First-principles data

WS2 (No. 187), 1.5 GPa; LDA; harmonic mean of the directional hole effective masses 0.857 mₑ [measured: WS2 (single layer, P63/mmc): hole mass 0.4 m_e (monolayer, film, 110 K, ARPES)]
dolomite-type Mg0.5Cd0.5CO3, uniaxial strain ε = -3% along [11-20]; HSE06 (remark: doubtful); harmonic mean of the directional hole effective masses 2.546 mₑ
B7N4P3 (No. 119), under uniaxial strain of +3% in the [100] direction, other dimensions fixed; PBEsol (remark: doubtful); harmonic mean of the directional hole effective masses 0.292 mₑ
CuGaC4N4 (No. 215); LDA (remark: doubtful); harmonic mean of the directional hole effective masses 5.865 mₑ
Ba2ZrS2Te2 (No. 139); r2SCAN (remark: doubtful: the gap is so narrow that the bands may be inverted); harmonic mean of the directional hole effective masses 0.336 mₑ
Rb2PbCl4 (No. 12); PBEsol (remark: doubtful); harmonic mean of the directional hole effective masses 1.898 mₑ
NbF5 (P4/n), at 1.5 GPa; vdW-DF (remark: doubtful); harmonic mean of the directional hole effective masses 8.486 mₑ
Mg2ZrSnO6 (No. 146); HLE17 (remark: doubtful); harmonic mean of the directional hole effective masses 3.274 mₑ
GeCO4 (No. 82); optPBE-vdW (remark: doubtful); harmonic mean of the directional hole effective masses 2.997 mₑ
CaPbSn2O6 (Fm-3m); PBEsol (remark: doubtful); harmonic mean of the directional hole effective masses 1.162 mₑ
Al4CO4 (Cmc21), +6.75% shear strain between [010] and [100]; HSE06 (remark: doubtful); harmonic mean of the directional hole effective masses 4.692 mₑ
KAlO2 (Pbca), +0.8% biaxial strain in the (001) plane; HLE16 (remark: doubtful); harmonic mean of the directional hole effective masses 4.764 mₑ